ordered InTe0.5S0.5 (R-3m) | PET-OMat-S (machine-learned potential) | E_form -0.33 eV/atom
ordered Nb0.5Ta0.5Si (P4/mmm) | r²SCAN+rVV10 | E_form -0.14 eV/atom
CsRbZrBr3I3 (C2) | DFT-PBE | E_form -1.76 eV/atom
Al2Rh (P4/mmm) | SCAN (remark: doubtful: it includes the strain energy of another functional's geometry) | E_form -0.86 eV/atom
InAgO (Cmme) | DFT-PBE (remark: doubtful: it relaxed to a cell whose proportions differ from the given one's by over 8%) | E_form -0.32 eV/atom
ScGe2SbTe5 (P3m1) | rev-vdW-DF2 | E_form -0.41 eV/atom
Al4NPSb2 (R3m) | PET-OMat-S (machine-learned potential) | E_form -0.16 eV/atom
MgZnZr2O6 (Cm) | DFT-PBE (remark: doubtful: it includes the strain energy of another functional's geometry) | E_form -2.76 eV/atom
WSn2S2Se4 (P3m1) | DFT (LDA) (remark: doubtful: it includes the strain energy of another functional's geometry) | E_form -0.32 eV/atom
Rb2Pt3S4 (Fmmm) | DFT-r2SCAN | E_form -0.86 eV/atom
SnGe2SiO8 (Immm) | DFT-PBEsol | E_form -1.97 eV/atom
HfCrN2 (P-6m2) | PET-OMat-S (machine-learned potential) | E_form -0.88 eV/atom
SbGaAl2N4 (Pm) | MACE-MPA-0 (machine-learned potential) | E_form -0.55 eV/atom
ErNbO2 (R-3m) | DFT-PBEsol | E_form -2.32 eV/atom
A15 triniobium tin (Pm-3n) | WC (remark: doubtful: it includes the strain energy of another functional's geometry) | E_form -0.22 eV/atom; vs lab value: NbSn0.3333 (alloy, Pm-3n): formation enthalpy = -21.59 kJ/mol (298 K, Knudsen effusion mass spectrometry at high temperature)
ordered InP0.8As0.2 (I-4) | PET-OMat-S+D3(BJ) (machine-learned potential) | E_form -0.18 eV/atom